DFT results

crystal  space group  case  theory  remark  result  measured
tungstenite (tungsten disulphide)  P63/mmc  uniaxial [11-20] strain of -1.5%  GFN1-xTB (tight binding)  doubtful: it relaxed to a cell whose proportions differ from the given one's by over 8%  hole mass (harmonic mean over directions) 0.662 m_e; energy relative to the unstrained cell 2.468 meV/atom; uniaxial stress, positive in tension -3.144 GPa  WS2 (single-layer 2H, P63/mmc): hole mass 0.45 m_e (monolayer, doped, 85 K, ARPES)
Tl6AsSbO6  Cm  -  DFT-PBE  doubtful  hole mass (harmonic mean over directions) 1.149 m_e  -
hcp ruthenium metal  -  external pressure of 2 GPa  DFT-PBEsol  -  density of states within about 0.2 eV of the Fermi level 0.785 states/eV per atom; mean Fermi velocity 6.641 10⁵ m/s; melting point 2796 K  Ru (hcp, P63/mmc) at ambient pressure: melting point 2300 °C
Pb3Ti2SnO9  Cm  uniaxial [001] strain of -3%  BLYP  -  energy relative to the unstrained cell 3.791 meV/atom; uniaxial stress, positive in tension -2.642 GPa  -
FeCoC2O6  R-3  (0001)-plane biaxial strain: -2.4%, cell clamped out of plane  PBE+U  -  net magnetic moment 0.70 μB per atom  -
ordered W0.5Mo0.5Si2  C2/m  -1% (001) biaxial strain  DFT-PBEsol  -  density of states within about 0.2 eV of the Fermi level 0.085 states/eV per atom; energy relative to the unstrained cell 4.770 meV/atom; mean in-plane stress, positive in tension -5.546 GPa  -
MoSSe  -  freestanding sheet  DFT (LDA)  doubtful  hole mass (harmonic mean over directions) 0.605 m_e  -
Ba2CaWO6 (barium calcium tungstate)  Fm-3m  -  GLLB-SC  doubtful  hole mass (harmonic mean over directions) 2.941 m_e  -
GaBAs2  P-4m2  external pressure of 4 GPa  PET-OMat-S (machine-learned potential)  -  volume 17.8 Å³ per atom  -
ScInO3  R3c  same cell size and shape as ScBiO3  mBJ  -  computed band gap 3.66 eV  -
ordered MgGe0.5Si0.5O3  R3  -  DFT-r2SCAN  -  hole mass (harmonic mean over directions) 2.285 m_e  -
PdS2  Pa-3  on the lattice of PdSe2  r2SCAN+SOC  -  density of states within about 0.4 eV of the Fermi level 0.604 states/eV per atom  -
ordered Ta0.75Nb0.25Co2  P3m1  -  LAK  doubtful: it includes the strain energy of another functional's geometry  formation energy 0.03 eV per atom  -
PbGeC2  P-4m2  uniaxial [110] strain of +1%  DFT-PBEsol  -  energy relative to the unstrained cell 0.733 meV/atom; uniaxial stress, positive in tension 1.663 GPa  -
NaBrF  I4/mmm  -  SevenNet-l3i5 (machine-learned potential)  -  formation energy -1.78 eV per atom  -
ordered InGa0.5Al0.5O3  Cm  -  DFT-PBE  -  volume 11.9 Å³ per atom  -